{"formula": "cubic ZrBaO₃", "sg": "Pm-3m", "xc": "r2SCAN", "enthalpy of formation [eV per atom]": -3.60, "measured": "formation enthalpy = -1780 kJ/mol (298 K, Barin's thermochemical tables)"}
{"formula": "ordered Sn₀.₁₂₅Si₀.₃₇₅Ge₀.₅", "sg": "P-43m", "xc": "PBE", "enthalpy of formation [eV per atom]": 0.09}
{"formula": "TaZrSiGe", "sg": "Pmm2", "xc": "PBEsol", "enthalpy of formation [eV per atom]": -0.43}
{"formula": "CuLuF₂Cl₂", "sg": "P4mm", "xc": "PBE+D3(BJ)", "enthalpy of formation [eV per atom]": -2.25}
{"formula": "PbGe7", "sg": "Pmm2", "xc": "LDA", "enthalpy of formation [eV per atom]": 0.08}
{"formula": "FeDy₂Ge₃", "sg": "P6₃/mmc", "xc": "PBE", "enthalpy of formation [eV per atom]": -0.59}
{"formula": "TiBi₂SrO₆", "sg": "R32", "xc": "AM05", "remark": "doubtful: it includes the strain energy of another functional's geometry", "enthalpy of formation [eV per atom]": -1.90}
{"formula": "alpha-quartz SiO₂", "sg": "P3₁21", "xc": "PBE", "enthalpy of formation [eV per atom]": -2.62, "measured": "formation enthalpy = -910.9 kJ/mol (298 K, Kubaschewski thermochemical tables)"}
{"formula": "SnZnTe2", "sg": "R-3m", "xc": "SCAN", "remark": "doubtful: it includes the strain energy of another functional's geometry", "enthalpy of formation [eV per atom]": -0.16}
{"formula": "LuTe₂", "sg": "P4/nmm", "xc": "r2SCAN", "enthalpy of formation [eV per atom]": -1.16}
{"formula": "CoRu₃", "sg": "Immm", "xc": "PBEsol", "enthalpy of formation [eV per atom]": 0.38}
{"formula": "Sr2ZrPbO6", "sg": "P4/mmm", "xc": "LDA", "remark": "doubtful: it includes the strain energy of another functional's geometry", "enthalpy of formation [eV per atom]": -2.83}
{"formula": "HfZr2NbN4", "sg": "Cmmm", "xc": "PBE", "remark": "doubtful: it includes the strain energy of another functional's geometry", "enthalpy of formation [eV per atom]": -1.54}
{"formula": "Ga₅Cd", "sg": "P-6m2", "xc": "PBEsol", "enthalpy of formation [eV per atom]": 0.04}
{"formula": "HfZrTiN3", "sg": "P-3m1", "case": "P-3m1 order with 0% unlike pairs", "xc": "MACE-MPA-0 (machine-learned potential)", "enthalpy of formation [eV per atom]": -1.75}
{"formula": "ordered CdSe₀.₅Te₀.₅", "sg": "C2", "xc": "LDA", "remark": "doubtful: it includes the strain energy of another functional's geometry", "enthalpy of formation [eV per atom]": -0.42}
{"formula": "AuZnAl", "sg": "F-43m", "xc": "PBE", "enthalpy of formation [eV per atom]": -0.29}
{"formula": "Nb₂ZrHf₂N₅", "sg": "Immm", "xc": "LAK", "remark": "doubtful: it includes the strain energy of another functional's geometry", "enthalpy of formation [eV per atom]": -1.50}
{"formula": "ordered Sn₀.₆Ge₀.₂Si₀.₂", "sg": "R3m", "xc": "vdW-DF-cx", "enthalpy of formation [eV per atom]": 0.08}
{"formula": "FeCoLa₂O₆", "sg": "P4/mmm", "xc": "optB88-vdW", "remark": "doubtful: it includes the strain energy of another functional's geometry", "enthalpy of formation [eV per atom]": -2.76}
{"formula": "Sc₂InLaO₆", "sg": "R3", "xc": "PBE", "remark": "doubtful: it includes the strain energy of another functional's geometry", "enthalpy of formation [eV per atom]": -2.86}
{"formula": "Ga₂NiSe₄", "sg": "I-42m", "xc": "PET-OMat-S (machine-learned potential)", "enthalpy of formation [eV per atom]": -0.41}
{"formula": "Sn₂Cu₃Au₃", "sg": "R-3m", "xc": "MACE-MPA-0 (machine-learned potential)", "enthalpy of formation [eV per atom]": 0.02}
{"formula": "CrLiSSe", "sg": "R3m", "xc": "PBE", "enthalpy of formation [eV per atom]": -0.91}
{"formula": "Sn₆In₂CoAu", "sg": "C2", "xc": "r2SCAN", "remark": "doubtful: it includes the strain energy of another functional's geometry", "enthalpy of formation [eV per atom]": 0.00}
{"formula": "Rb₄SeS₄", "sg": "P-43m", "xc": "PBE", "enthalpy of formation [eV per atom]": -0.67}
{"formula": "GaScYN₃", "sg": "Pm", "xc": "MACE-MPA-0 (machine-learned potential)", "enthalpy of formation [eV per atom]": -1.15}
{"formula": "MnHfZr", "sg": "Imma", "xc": "r2SCAN+rVV10", "remark": "doubtful: it includes the strain energy of another functional's geometry", "enthalpy of formation [eV per atom]": 0.12}
{"formula": "Rb₃Cs₃O₂Br₂", "sg": "Fmmm", "xc": "SevenNet-0+D3(BJ) (machine-learned potential)", "enthalpy of formation [eV per atom]": -1.44}
{"formula": "Sb2SeTe2", "sg": "C2/m", "xc": "PBEsol+D3(BJ)", "remark": "doubtful: it includes the strain energy of another functional's geometry", "enthalpy of formation [eV per atom]": -0.10}
{"formula": "VHfS4", "sg": "C2/m", "xc": "r2SCAN", "remark": "doubtful: it includes the strain energy of another functional's geometry", "enthalpy of formation [eV per atom]": -1.36}
{"formula": "Mo₂WNbS₈", "sg": "Imm2", "xc": "PBE+D3(BJ)", "enthalpy of formation [eV per atom]": -1.04}